Simulation summary

VS2 (vanadium(IV) sulfide), nanosheet, bilayer, 180° twist, S above a hollow site; PBE+D3(BJ); calculated Eg 0.00 eV
CdI2 (cadmium(II) iodide), nanosheet; DFT-LDA; calculated Eg 2.42 eV
AlGaAs2 (P3m1), 1 + 1 superlattice; DFT (PBE); calculated Eg 0.77 eV
Ni (Fm-3m); DFT (PBE); calculated Eg 0.00 eV; vs lab value: band gap 0 eV (a metal, no gap)
CaAl2Si2-type Cd2BaAs2 (P-3m1); PBE0@PBE; calculated Eg 1.42 eV; vs lab value: band gap 0.73 eV (powder, photoluminescence)
monoclinic Sn2Ge2TeSSe2 (Pm), m/n superlattice, m = 2, n = 2; rev-vdW-DF2; calculated Eg 0.24 eV
trigonal Zn2HgCdS2Se2 (P3m1), m/n superlattice, m = 3, n = 3; HSE06@PBE; calculated Eg 1.43 eV
CdCl2, sheet; HSE06 hybrid DFT; calculated Eg 5.12 eV
Cd2AsI, nanosheet, bilayer, 0° twist, I atop As; HSE06@PBE; calculated Eg 0.77 eV
monoclinic In2AlScN4 (P2/c), m/n superlattice, m = 2, n = 2; HSEsol; calculated Eg 2.80 eV
ZrS2 (zirconium(IV) sulfide), nanosheet, bilayer, one layer rotated by 180°, S directly above S; HSEsol; calculated Eg 1.69 eV
rhombohedral NbTaNa2O6 (R3); HSE06@PBE; calculated Eg 4.56 eV
BiSnSbTe4, nanosheet, bilayer, one layer rotated by 180°, Te directly above Te; HSEsol; calculated Eg 0.86 eV
SrBaHfZrO6 (P4/mmm), 2 + 2 superlattice; PBE0@PBE; calculated Eg 5.93 eV
monoclinic GaAlAsSb (Pm), m/n superlattice, m = 1, n = 1; DFT-LDA; calculated Eg 0.00 eV
half-Heusler CuMgSb; rev-vdW-DF2; calculated Eg 0.00 eV
hexagonal WTaSe4 (P-6m2); r2SCAN meta-GGA; calculated Eg 0.00 eV
rhombohedral GaAlPAs (R3m), m/n superlattice, m = 2, n = 2; GW (G0W0@PBE); calculated Eg 1.84 eV
Ti2Te2P, nanosheet, bilayer, 0° twist, Te atop P; rev-vdW-DF2; calculated Eg 0.00 eV
HfSeS (P-3m1), 4 + 4 superlattice; PBE+D3(BJ) (remark: doubtful: the gap is so narrow that the bands may be crossed or inverted); calculated Eg 0.11 eV
CsRbAu2Te2 (P2/m), 2 + 2 superlattice; DFT (PBEsol); calculated Eg 0.96 eV
ScTlSe2 (R-3m); GW (G0W0@PBEsol); calculated Eg 0.96 eV
MgSiN2 (P3m1); GW (G0W0@PBE); calculated Eg 3.15 eV; vs lab value: MgSiN2 (wurtzite-type superstructure, orthorhombic, Pna21): band gap 5.6 eV (powder, X-ray absorption and emission spectroscopy)
monoclinic Ti2ZrHfO8 (P2), m/n superlattice, m = 1, n = 1; revPBE; calculated Eg 2.82 eV